Crystal  Symmetry  System  lab value  Functional  Remark  Result
AuNa3O2  R-3c, no. 167  -  -  MACE-MPA-0+D3(BJ) (machine-learned potential)  -  energy of formation -1.2 eV per atom
TiAl (titanium aluminide)  P-6m2, no. 187  (0001)-plane biaxial strain: +3%  -  GGA-PBEsol  -  density of states within about 0.2 eV of the Fermi level 1.369 states/eV per atom; mean Fermi velocity 2.835 10⁵ m/s; mean in-plane stress, positive in tension 5.196 GPa
beta-silicon nitride  P6_3/m, no. 176  -2.4% biaxial strain parallel to (0001), zero out-of-plane strain  unstrained Si3N4 (amorphous): band gap = 5.0 eV (approximate value)  GGA-PBE  -  calculated band gap 4.0 eV
As2GaIn2Sb  P3m1, no. 156  +0.8% uniaxial deformation along [0001]  -  GGA-PBEsol  -  density of states within about 0.2 eV of the Fermi level 0.085 states/eV per atom; energy relative to the unstrained cell 0.498 meV/atom; uniaxial stress, positive in tension 0.682 GPa
tetragonal bismuth oxychloride  P4/nmm, no. 129  +4.5% uniaxial deformation along [110]  unstrained BiOCl (P4/nmm): volume = 18.59 Å³/atom (diffraction)  revPBE+D3(BJ)  -  volume 19 Å³ per atom
ordered In0.5Al0.5Sb  P3m1, no. 156  -  -  PBEsol+D3(BJ)  -  calculated smallest direct gap 0.410 eV
CCr3ReZr9  P6_3/mmc, no. 194  -  -  GGA-PBE  -  lattice constant a 8.440 Å; lattice constant c 8.323 Å
L12 Fe3Ga  Pm-3m, no. 221  FM state  -  vdW-DF2  doubtful: it includes the strain energy of another functional's geometry  energy of formation 0.1 eV per atom
cubic strontium titanate  Pm-3m, no. 221  -1.5% uniaxial deformation along [111]  unstrained SrTiO3 (Pm-3m): smallest direct gap = 3.74 eV (photoelectrolysis quantum efficiency)  GGA-PBEsol  -  calculated smallest direct gap 2.095 eV
As2B3In2N3  R3m, no. 160  -  -  r2SCAN+rVV10  -  energy of formation 0.1 eV per atom
Mg2Zn2SeTe3  Fmm2  -  -  MACE-MPA-0 (machine-learned potential)  -  volume 30 Å³ per atom
LaYO3 (lanthanum yttrium oxide)  P3m1, no. 156  -1.2% uniaxial deformation along [1-100]  -  HSE06@PBE  -  calculated band gap 5.9 eV